DFT results

## Bi2O3 (R-3c, rhombohedral)
HSE03 results
computed E_g: 3.01 eV
experiment: Bi2O3 (phase not stated): band gap = 2.8 eV (n-type)

## proustite (Ag3AsS3)
GGA-PBEsol results
computed E_g: 0.99 eV
experiment: band gap = 2.0 eV (approximate)

## orthorhombic PtSi (Pnma, orthorhombic)
PBE+SOC results
computed E_g: 0.00 eV
experiment: band gap = 0 eV (B31, a metal, no gap)

## Au3In (Pm-3m)
r²SCAN results
computed E_g: 0.00 eV

## TaTiSi2 (Cmmm, orthorhombic)
LAK results
computed E_g: 0.00 eV

## TlInSeTe (Ima2, orthorhombic)
rSCAN results
computed E_g: 0.71 eV

## Sn4S2TeSe (Pm, monoclinic), +2.4% biaxial strain in the (001) plane
optB88-vdW results
computed E_g: 0.75 eV

## TiSiO4 (Cmmm, orthorhombic)
PBE0 results
computed E_g: 3.36 eV

## SnGeO2 (P4/nmm, tetragonal), -1.5% biaxial strain in the (001) plane
HSE06@PBE results
computed E_g: 1.58 eV

## Ag3Cu3Sn2 (Pm), +2% uniaxial strain along [100]
GGA-PBEsol results
computed E_g: 0.00 eV

## NbPO5 (P4/nmm, tetragonal)
HSE06@PBE results
computed E_g: 5.35 eV

## brookite TiO2
revPBE results
computed E_g: 2.40 eV
experiment: band gap = 3.0 eV (brookite)

## CdCu3O4 (Pm, monoclinic), +3.6% biaxial strain in the (001) plane
GGA-PBE results
computed E_g: 0.00 eV

## In2Te3, atomically thin sheet
GGA-PBEsol results
computed E_g: 0.64 eV

## Ba2BiTaO6 (Pmm2, orthorhombic), +1% uniaxial strain along [001]
GLLB-SC results
computed E_g: 3.50 eV
experiment: Ba2BiTaO6 (R-3): band gap = 3.2 eV (film, 40 nm, optical absorption)

## Mg2HfGeO6 (R3)
GW (G0W0 from PBEsol) results
computed E_g: 5.74 eV

## ZrHfO4 (P-4m2), on the lattice of ZrTiO4
HSE results
computed E_g: 6.09 eV

## TlSe-type TlS, at 2 GPa
HSEsol results
computed E_g: 0.89 eV
experiment: TlS (I4/mcm) at ambient pressure: band gap = 0.9 eV

## InSbSeTe2, atomically thin sheet
HSE03 results
remark: doubtful: the step to a band edge, which was taken from another method's bands, may not hold here
computed E_g: 0.99 eV

## Ga2AlN3 (P3m1, trigonal), P3m1 order with 33% unlike pairs
HSE results
computed E_g: 3.76 eV
experiment: Ga2AlN3 (alloy, P63mc): band gap = 4.09 eV (film, photoluminescence peak)

## Pb3F5I (Cmc21, orthorhombic), +1.2% shear strain between [010] and [100]
LDA results
computed E_g: 2.92 eV

## rutile SnO2 (P42/mnm)
HSE results
computed E_g: 2.36 eV
experiment: band gap = 3.5 eV (approximate)

## MnCoSb4 (P2/m, monoclinic), +2% uniaxial strain along [100]
GGA-PBEsol results
computed E_g: 0.00 eV

## cubic Rb2S, -3% biaxial strain in the (001) plane, other dimensions held
GW (G0W0 from LDA) results
computed E_g: 3.64 eV